DFT results

At the DFT-r2SCAN level, orthorhombic CoTe2 (Pnnm, No. 58) shows an average volume per atom of 22.4 Å³ per atom. In the lab, it shows a volume of 21.60 Å³/atom (diffraction).
At the PBE0 level, Ba7Ca8Ni(O2)16 (P1, No. 1) shows an enthalpy of formation of -1.82 eV per atom.
According to DFT-HSE06, Ge11Se20F4 (P-4, No. 81) has a calculated minimum direct band gap of 2.53 eV.
At the DFT-HSE06 level, CeSc3In4(BO3)8 (R-3, No. 148) (remark: the magnetic order is undecided) shows a total magnetic moment per atom of 0.03 μ_B/atom.
According to DFT-PBEsol, Ga3Zr8Si5Te8 (P-4m2, No. 115) has a total magnetic moment per atom of 0.00 μ_B/atom.
At the DFT-r2SCAN level, YMo5ReSe8 (P1, No. 1) shows a theoretical density of 7.25 g cm⁻³ and a cohesion energy of 4.83 eV per atom.
At the r²SCAN, against HSE06's band edges level, oxygen-site nitrogen (N_O) in delta′-SrSiO3 (P21/c, No. 14) shows a donor ionization energy of 5.34 eV, a depth of the defect's deepest level from the nearer band edge of 2.23 eV and an EA − EV of the dopant of 2.23 eV.
According to DFT-r2SCAN, Sc2IF5 (Pbam, No. 55) has a theoretical density of 3.10 g cm⁻³ and a cohesion energy of 5.48 eV per atom.
According to DFT-r2SCAN, the (100) surface of CdSb2O4 (P42/mbc) has a surface formation energy of 0.41 J m⁻².
According to r²SCANh, Ag15Pd2Ir15S32 (Pm, No. 6) has an enthalpy of formation of -0.44 eV per atom.
According to r²SCAN+rVV10, Sr4Mg2WTeO12 (11-1) (P-1, No. 2) has a surface formation energy of 1.57 J m⁻².
According to DFT-r2SCAN, Y8Ta8N16H (P-6m2) (no spin) has an enthalpy of formation of -1.55 eV per atom.
At the DFT-r2SCAN level, a (221)-oriented surface of Ca8Ga12O25(O2) (Cmm2, No. 35) (remark: perhaps lowered by a distortion) shows a surface formation energy of 1.21 J m⁻².
According to DFT-r2SCAN, BaSrZrO4 (P-421m, No. 113) has a theoretical density of 5.56 g cm⁻³, an E_hull (compound itself excluded from the hull) of 31 meV atom⁻¹ and a cohesion energy of 6.36 eV per atom.
At the DFT-r2SCAN level, Ga4GeAs3 (110) (P-43m, No. 215) (remark: on the GaAs side of (110), O next to Ga, H to As) shows a ΔE‡_diss(H2O*, r²SCAN) of 0.80 eV, a transition-state (TS) energy for H2O splitting at the r2SCAN level of -0.05 eV and an adsorption energy ΔE_ads of H2O dissociated into neighboring fragments, calculated with r2SCAN of -0.52 eV.
At the DFT-r2SCAN level, LuTi5Pt5AuGe6 (R3m, No. 160) shows a shear modulus of 60 GPa and a Young's modulus of elasticity of 158 GPa.
According to a Pourbaix diagram (r²SCAN, with tabulated energies of ions and oxides), ScWC2 (Fd-3m, No. 227) (pH: 0) has a Pourbaix decomposition energy at pH 0 and 0 V of 1.57 eV per atom, a proportion of atoms other than O and H forming aqueous or gaseous species at 0 V and pH 0 of 75 % and a Pilling–Bedworth ratio for the O-containing solids formed at pH 0 and 0 V of 1.1.
At the r²SCAN+rVV10 level, Ge4Se (Cmcm, No. 63) shows an average volume per atom of 23.7 Å³ per atom.
At the r²SCAN+rVV10 level, SnS2 (P-31c, No. 163) shows a total magnetic moment per atom of 0.00 μ_B/atom.
At the DFT-HSE06 level, KAg2TaS4 (Ama2, No. 40) shows a calculated energy band gap of 3.08 eV.
At the DFT-r2SCAN level, MgFe2O4 (C2221, No. 20) shows an incompressibility of 183 GPa. In the lab, MgFe2O4 (spinel, Fd-3m) shows a bulk modulus of 170.5 GPa (300 K, powder XRD equation of state).
At the a hybrid's calculation of manganese's light (HSE06 ΔSCF on r²SCAN+U's structure, scaled to measurement) level, MgZnSnO4 (P4122, No. 91) shows an emission energy Eem of Mn²⁺ of 2.43 eV.
According to DFT-r2SCAN, TaPd10Cu4 (Immm, No. 71) has an enthalpy of formation of -0.22 eV per atom.
According to r²SCAN+rVV10, K3NaSn2S6 (C2/m) has an enthalpy of formation of -1.08 eV per atom.